{"compound": "Nb2CSb MAX phase", "system": "(11-20) surface plane, 5.0 Å thick layer", "method": "r²SCAN", "density of states within about 0.2 eV of the Fermi energy [states/eV per atom]": 0.689}
{"compound": "NiFe", "space_group": "R-3m", "method": "PBEsol", "density of states within about 0.2 eV of the Fermi energy [states/eV per atom]": 0.911, "average Fermi velocity [10⁵ m/s]": 3.434, "spin polarization around the Fermi energy [%]": -45.78, "largest local magnetic moment (spin contribution) [μ_B]": 2.379, "observed": "NiFe (alloy, Fm-3m): ordered moment 2.6 μB (for Fe, neutron diffuse scattering)"}
{"compound": "LuAl3", "space_group": "P63/mmc", "method": "LDA", "density of states within about 0.2 eV of the Fermi energy [states/eV per atom]": 0.423}
{"compound": "LiFe6Ge4", "space_group": "R-3m", "system": "(0001) surface plane, 6.4 Å thick layer", "method": "PBEsol", "density of states within about 0.2 eV of the Fermi energy [states/eV per atom]": 0.810, "spin polarization around the Fermi energy [%]": -34.41, "largest local magnetic moment (spin contribution) [μ_B]": 1.896}
{"compound": "In2B", "space_group": "Pnnm", "system": "(001) surface plane, 9.5 Å thick layer", "method": "PBE", "density of states within about 0.2 eV of the Fermi energy [states/eV per atom]": 0.425}
{"compound": "Cu3Sn", "space_group": "P63/mmc", "system": "(0001) surface plane, 8.4 Å thick layer", "method": "r2SCAN+SOC", "density of states within about 0.2 eV of the Fermi energy [states/eV per atom]": 0.271}
{"compound": "MoGeSi", "space_group": "I4mm", "system": "(110) surface plane, 4.6 Å thick layer", "method": "LDA", "density of states within about 0.2 eV of the Fermi energy [states/eV per atom]": 0.769}
{"compound": "rock-salt HfC", "space_group": "Fm-3m", "system": "(110) surface plane, 4.9 Å thick layer", "method": "r²SCAN", "density of states within about 0.2 eV of the Fermi energy [states/eV per atom]": 0.419}
{"compound": "CoCuGaAs", "space_group": "Pmn21", "method": "PBE", "density of states within about 0.2 eV of the Fermi energy [states/eV per atom]": 0.403}
{"compound": "TiSnSe4", "space_group": "Pmn21", "system": "sheet, 1 layer", "method": "r²SCAN", "density of states within about 0.2 eV of the Fermi energy [states/eV per atom]": 0.202}
{"compound": "TiNiSi", "space_group": "P4/nmm", "system": "(100) surface plane, 7.2 Å thick layer", "method": "LDA", "density of states within about 0.2 eV of the Fermi energy [states/eV per atom]": 1.073}
{"compound": "Fe3Co2Ni", "space_group": "Cmmm", "method": "PBE", "density of states within about 0.2 eV of the Fermi energy [states/eV per atom]": 0.878, "spin polarization around the Fermi energy [%]": -70.78, "largest local magnetic moment (spin contribution) [μ_B]": 2.774}